{"compound": "famatinite Cu3SbS4", "space_group": "I-42m", "method": "PBEsol", "cell length a [Å]": 5.339, "unit-cell edge length c [Å]": 10.63, "density [g/cm³]": 4.827, "mean distance to the closest neighbouring atom [Å]": 2.286, "minimum first-shell distance around S [Å]": 2.260, "largest S–ligand distance in the first coordination shell [Å]": 2.467, "observed": "a = 5.38, c = 10.76 Å (famatinite), density = 4.687 g/cm³ (famatinite, 299 K, X-ray density)"}
{"compound": "Ag", "space_group": "Fm-3m", "method": "PBEsol", "cell length a [Å]": 4.051, "density [g/cm³]": 10.78, "mean distance to the closest neighbouring atom [Å]": 2.865, "d_min(Ag–any atom) [Å]": 2.865, "observed": "a = 4.08 Å, density = 10.49 g/cm³ (cubic)"}
{"compound": "KF", "space_group": "No. 225", "system": "at 3 GPa", "method": "PBEsol", "cell length a [Å]": 5.171, "density [g/cm³]": 2.790, "mean distance to the closest neighbouring atom [Å]": 2.586, "minimum first-shell distance around F [Å]": 2.586, "largest F–ligand distance in the first coordination shell [Å]": 2.586, "volumetric strain [%]": -7.088, "observed": "KF (cubic, Fm-3m) at ambient pressure: density = 2.48 g/cm³ (298 K); KF (sodium chloride structure, Fm-3m) at ambient pressure: a = 5.33 Å (298 K)"}
{"compound": "2H-ZnS", "system": "+0.75% biaxial strain in the (0001) plane", "method": "PBEsol", "cell length a [Å]": 3.809, "unit-cell edge length c [Å]": 6.177, "density [g/cm³]": 4.169, "mean distance to the closest neighbouring atom [Å]": 2.325, "minimum first-shell distance around Zn [Å]": 2.325, "largest Zn–ligand distance in the first coordination shell [Å]": 2.328, "observed": "unstrained ZnS (hexagonal, P63mc): a = 3.822, c = 6.259 Å; unstrained ZnS (wurtzite 2H, P63mc): density = 4.09 g/cm³ (X-ray density)"}
{"compound": "antifluorite Be2C", "system": "at 20 GPa", "method": "PBEsol", "cell length a [Å]": 4.192, "density [g/cm³]": 2.708, "mean distance to the closest neighbouring atom [Å]": 1.815, "minimum first-shell distance around Be [Å]": 1.815, "largest Be–ligand distance in the first coordination shell [Å]": 1.815, "volumetric strain [%]": -8.001, "observed": "Be2C (Fm-3m) at ambient pressure: density = 2.42 g/cm³; Be2C (fluorite type, Fm-3m) at ambient pressure: a = 4.342 Å"}
{"compound": "PbFCl-type CaFCl", "system": "+1.5% biaxial strain in the (001) plane", "method": "PBEsol", "cell length a [Å]": 3.909, "unit-cell edge length c [Å]": 6.628, "density [g/cm³]": 3.099, "mean distance to the closest neighbouring atom [Å]": 2.550, "minimum first-shell distance around Ca [Å]": 2.348, "largest Ca–ligand distance in the first coordination shell [Å]": 2.348, "observed": "unstrained CaFCl (PbFCl type, P4/nmm): a = 3.9 Å"}
{"compound": "InAlO3", "space_group": "No. 160", "system": "-0.5% biaxial strain in the (0001) plane", "method": "PBEsol", "cell length a [Å]": 3.226, "unit-cell edge length c [Å]": 18.01, "density [g/cm³]": 5.825, "mean distance to the closest neighbouring atom [Å]": 1.935, "minimum first-shell distance around O [Å]": 1.863, "largest O–ligand distance in the first coordination shell [Å]": 1.901}
{"compound": "LaAuGe", "space_group": "P63mc", "method": "r2SCAN", "cell length a [Å]": 4.490, "unit-cell edge length c [Å]": 8.216, "density [g/cm³]": 9.457, "mean distance to the closest neighbouring atom [Å]": 2.804, "observed": "a = 4.462, c = 8.161 Å (diffraction)"}
{"compound": "ordered In0.5Ga0.5N", "space_group": "No. 115", "method": "PBEsol", "cell length a [Å]": 3.335, "unit-cell edge length c [Å]": 4.777, "density [g/cm³]": 6.645, "mean distance to the closest neighbouring atom [Å]": 2.014, "minimum first-shell distance around Ga [Å]": 1.973, "largest Ga–ligand distance in the first coordination shell [Å]": 1.973}
{"compound": "hcp Y", "space_group": "No. 194", "system": "at 1.5 GPa", "method": "PBEsol", "cell length a [Å]": 3.554, "unit-cell edge length c [Å]": 5.541, "density [g/cm³]": 4.872, "mean distance to the closest neighbouring atom [Å]": 3.448, "minimum first-shell distance around Y [Å]": 3.448, "largest Y–ligand distance in the first coordination shell [Å]": 3.554, "observed": "Y (hexagonal, P63/mmc) at ambient pressure: density = 4.5 g/cm³; Y (α, hcp, P63/mmc) at ambient pressure: a = 3.645, c = 5.731 Å (298 K)"}
{"compound": "zinc-blende GaAs", "space_group": "F-43m", "system": "+3% biaxial strain in the (111) plane", "method": "PBEsol", "cell length a [Å]": 5.778, "density [g/cm³]": 4.987, "mean distance to the closest neighbouring atom [Å]": 2.468, "minimum first-shell distance around Ga [Å]": 2.468, "largest Ga–ligand distance in the first coordination shell [Å]": 2.513, "strain along the (111) plane normal [%]": -1.422, "observed": "unstrained GaAs (F-43m): density = 5.32 g/cm³ (semi-insulating); unstrained GaAs (cubic, F-43m): a = 5.653 Å"}
{"compound": "delta′-NbN", "space_group": "P63/mmc", "system": "+1% biaxial strain in the (0001) plane", "method": "PBEsol", "cell length a [Å]": 2.988, "unit-cell edge length c [Å]": 5.481, "density [g/cm³]": 8.381, "mean distance to the closest neighbouring atom [Å]": 2.203, "minimum first-shell distance around N [Å]": 2.203, "largest N–ligand distance in the first coordination shell [Å]": 2.203, "observed": "unstrained NbN (phase not stated): density = 8470 kg/m³; unstrained NbN (δ', P63/mmc): a = 2.97, c = 5.55 Å"}
{"compound": "2H-SiC", "space_group": "P63mc", "system": "-1.2% uniaxial strain along [0001]", "method": "PBEsol", "cell length a [Å]": 3.081, "unit-cell edge length c [Å]": 4.990, "density [g/cm³]": 3.246, "mean distance to the closest neighbouring atom [Å]": 1.881, "minimum first-shell distance around C [Å]": 1.881, "largest C–ligand distance in the first coordination shell [Å]": 1.883, "observed": "unstrained SiC (2H wurtzite, P63mc): a = 3.079, c = 5.053 Å (single crystal, X-ray diffraction), density = 3.2 g/cm³ (single crystal, X-ray density, X-ray diffraction)"}
{"compound": "Cs2HgO2", "space_group": "No. 139", "method": "PBEsol", "cell length a [Å]": 4.388, "unit-cell edge length c [Å]": 14.42, "density [g/cm³]": 5.961, "mean distance to the closest neighbouring atom [Å]": 2.330, "observed": "a = 4.35, c = 14.51 Å (diffraction)"}
{"compound": "Ni3Si", "space_group": "Pm-3m", "method": "PBEsol", "cell length a [Å]": 3.462, "density [g/cm³]": 8.173, "mean distance to the closest neighbouring atom [Å]": 2.448, "observed": "a = 3.504 Å, density = 7.91 g/cm³ (X-ray)"}
{"compound": "Li2ZrN2", "space_group": "No. 164", "system": "+0.8% biaxial strain in the (0001) plane", "method": "PBEsol", "cell length a [Å]": 3.285, "unit-cell edge length c [Å]": 5.394, "density [g/cm³]": 4.385, "mean distance to the closest neighbouring atom [Å]": 2.118, "minimum first-shell distance around N [Å]": 2.086, "largest N–ligand distance in the first coordination shell [Å]": 2.243, "observed": "unstrained Li2ZrN2 (P-3m1): a = 3.285, c = 5.461 Å (powder diffraction)"}
{"compound": "rock-salt TaC", "space_group": "Fm-3m", "system": "at 5 GPa", "method": "PBEsol", "cell length a [Å]": 4.419, "density [g/cm³]": 14.85, "mean distance to the closest neighbouring atom [Å]": 2.210, "minimum first-shell distance around Ta [Å]": 2.210, "largest Ta–ligand distance in the first coordination shell [Å]": 2.210, "volumetric strain [%]": -1.404, "observed": "TaC (NaCl type (B1), Fm-3m) at ambient pressure: a = 4.446 Å; TaC (rock salt, Fm-3m) at ambient pressure: density = 14800 kg/m³"}
{"compound": "rutile OsO2", "method": "PBEsol", "cell length a [Å]": 4.471, "unit-cell edge length c [Å]": 3.193, "density [g/cm³]": 11.56, "mean distance to the closest neighbouring atom [Å]": 1.953, "minimum first-shell distance around Os [Å]": 1.953, "largest Os–ligand distance in the first coordination shell [Å]": 2.002, "observed": "a = 4.51, c = 3.19 Å (tetragonal), density = 11.37 g/cm³ (single crystal)"}
{"compound": "B1 SrTe", "method": "PBEsol", "cell length a [Å]": 6.614, "density [g/cm³]": 4.941, "mean distance to the closest neighbouring atom [Å]": 3.307, "mean bond length at the Te site for 6-fold coordination [Å]": 3.307, "observed": "a = 6.65 Å (rock salt), density = 4.83 g/cm³ (rock-salt)"}
{"compound": "ThCr2Si2-type ScCo2Si2", "method": "PBEsol", "cell length a [Å]": 3.730, "unit-cell edge length c [Å]": 9.528, "density [g/cm³]": 5.487, "mean distance to the closest neighbouring atom [Å]": 2.352, "mean bond length at the Sc site for 16-fold coordination [Å]": 2.958}
{"compound": "Cs2GeF6", "space_group": "No. 225", "method": "r2SCAN", "cell length a [Å]": 8.958, "density [g/cm³]": 4.180, "mean distance to the closest neighbouring atom [Å]": 2.121, "observed": "a = 9.01 Å (K2PtCl6 type (J1_1)), density = 4.1 g/cm³ (I1_1)"}
{"compound": "Os", "space_group": "No. 194", "system": "at 6 GPa", "method": "PBEsol", "cell length a [Å]": 2.716, "unit-cell edge length c [Å]": 4.293, "density [g/cm³]": 23.05, "mean distance to the closest neighbouring atom [Å]": 2.658, "minimum first-shell distance around Os [Å]": 2.658, "largest Os–ligand distance in the first coordination shell [Å]": 2.716, "observed": "Os (P63/mmc) at ambient pressure: a = 2.73, c = 4.31 Å; Os (hexagonal, P63/mmc) at ambient pressure: density = 22.57 g/cm³ (298 K)"}
{"compound": "In", "space_group": "I4/mmm", "system": "at 1 GPa", "method": "PBEsol", "remark": "doubtful: the k-mesh, or the interpolation on it, may be too coarse", "cell length a [Å]": 3.356, "unit-cell edge length c [Å]": 4.452, "mean distance to the closest neighbouring atom [Å]": 3.253, "minimum first-shell distance around In [Å]": 3.253, "largest In–ligand distance in the first coordination shell [Å]": 3.356, "observed": "In (tetragonal, I4/mmm) at ambient pressure: a = 4.598 Å (298 K, face-centred cell)"}
{"compound": "ordered Sc0.75Al0.25N", "space_group": "No. 139", "system": "+1% biaxial strain in the (001) plane", "method": "PBEsol", "cell length a [Å]": 4.448, "unit-cell edge length c [Å]": 8.646, "density [g/cm³]": 4.230, "mean distance to the closest neighbouring atom [Å]": 2.137, "minimum first-shell distance around N [Å]": 2.076, "largest N–ligand distance in the first coordination shell [Å]": 2.247}